With DFT-PBEsol, we obtain for the (100) surface of VHfTaO6 [P4_2nm] (7.1 Å thin film) a net spin moment of 0.22 Bohr magnetons per atom.
Calculations on TiVSi4 [C2/m] with r2SCAN+rVV10 yield an average volume per atom of 13.4 Å³ per atom.
With mTASK, we obtain for Sr2Te5Se [Cmm2] a harmonic average of the effective mass of holes over crystal directions of 1.486 m_0 and a median optical transition energy E_med of 4.044 eV.
With DFT-PBEsol, we obtain for RbCo3O6 [C2/m] a shortest nearest-neighbor distance of 1.865 Å.
With DFT (r2SCAN), we obtain for the point defect V(W)^0 (next to 6 Mo and 2 W) in Nb2W3Mo2 [R-3m] (28-atom cell, μ_i = μ_i(pure element)) a defect formation energy of 4.92 eV.
With DFT-PBEsol, we obtain for the point defect V(Ti)^0 (8-fold site) in Ti3IrCo2 [P4/mmm] (24 atoms/cell) (remark: doubtful) a maximum spin magnetic moment on a single atom of 0.433 μB.
Calculations on the (100) surface of CdHg2Zn2Te5 [C2] (20.0 Å film) with r2SCAN+D4 yield an E_vac − E_VBM of 5.55 eV.
Calculations on the point defect V(O)^0 (site 1 of 4) in HfSn3O8 [P2] (24-atom cell, μ_i = μ_i(pure element)) with DFT (LDA) (remark: doubtful: it includes the strain energy of another functional's geometry) yield a defect formation energy of 4.43 eV.
With DFT (LDA), we obtain for the point defect W(Te) (4-fold site) in Ga2Te5 [I4/m] (1 of 20 replaced) a net spin magnetic moment per cell of 4 μB and a maximum spin magnetic moment on a single atom of 2.335 μB.
With DFT-PBEsol, we obtain for the point defect Ge(In) in InGa3N4 [R3m] (1 of 4 replaced) a ΔE_sub of -0.38 eV.
Calculations on the point defect Ta(Zr) (next to 4 S and 2 Se) in ZrSSe [Pm] (1 of 8 replaced) with BEEF-vdW (remark: doubtful: the moment doesn't fit the electron count, so bands are partly filled on this k-mesh) yield a net spin magnetic moment per cell of 0.777 μB and a maximum spin magnetic moment on a single atom of 0.294 μB.
With hybrid DFT (HSE06), we obtain for a 2D sheet of Pb5S2I6 [C2/m] (thickness of 3 layers) a computed band gap of 2.52 eV. Experimentally, bulk Pb5S2I6 (C2/m) has a band gap of 1.73 eV (diffuse reflectance).
Calculations on TiV3Pd8 [C2/m] with optPBE-vdW (remark: doubtful: it includes the strain energy of another functional's geometry) yield an E_form of -0.35 eV atom⁻¹.
Calculations on Ba2AlNbO6 [P4/mmm] with DFT-PBEsol yield a computed maximum bandgap in the neighbourhood of the Fermi energy of 0.385 eV and a computed occupied-unoccupied gap of 0.385 eV.
Calculations on TiIrZn2 [F-43m] with HISS+SOC yield a computed band gap of 0.00 eV.
Calculations on the (100) surface of YAg2GaAl [P4/nmm] (4.1 Å thin film) with optB88-vdW (remark: doubtful: it includes the strain energy of another functional's geometry) yield a surface energy γ of 1.24 J m-2.
Calculations on the point defect Ge(In) in Y4InSnC2 [P-6m2] (1 of 4 replaced) with DFT (LDA) yield a density of electronic states g(E) within roughly 0.4 eV on either side of the Fermi level of 0.504 states/eV per atom.
Calculations on RbMnO2 [P-1] with PBEsol+DMFT (remark: not the ground state) yield a maximum long-time d-shell magnetic moment in the paramagnetic phase of 3.885 μB and an instantaneous d-shell moment (maximum over sites) of 3.970 μB.
Calculations on the point defect Eu(La) (6-fold site) in La3NbO7 [Pnma] (1 of 12 replaced) with RS-DDH yield a computed occupied-unoccupied gap of 3.732 eV, a net spin magnetic moment per cell of 6 μB and a maximum spin magnetic moment on a single atom of 5.993 μB.
With DFT-PBEsol, we obtain for the point defect Au(Nb) in NbCo2 [Fd-3m] (1 of 8 replaced) (remark: doubtful) a net spin magnetic moment per cell of 4.861 μB.
With DFT-PBEsol, we obtain for the (110) surface of Zr4NO [I4_1md] (5.4 Å thin film) a mean NN distance of 2.154 Å, a vertical distance between the film's topmost and bottommost nuclei of 4.111 Å and a shortest nearest-neighbor distance of 2.089 Å.
With TM, we obtain for the point defect Hf(Zr) (15-fold site) in Zr3AlS [Cmcm] (1 of 18 replaced) a density of electronic states g(E) within roughly 0.4 eV on either side of the Fermi level of 0.679 states/eV per atom.
Calculations on the (010) surface of Sr2HfBiO6 [P2_1/c] (11.9 Å thin film) with r2SCAN+rVV10 yield a surface energy γ of 0.89 J m-2.
Calculations on the point defect Cl(Te) in Pd7SnP2Te2 [I4/mmm] (1 of 4 replaced) with DFT-PBEsol yield a ΔE_sub of 0.30 eV.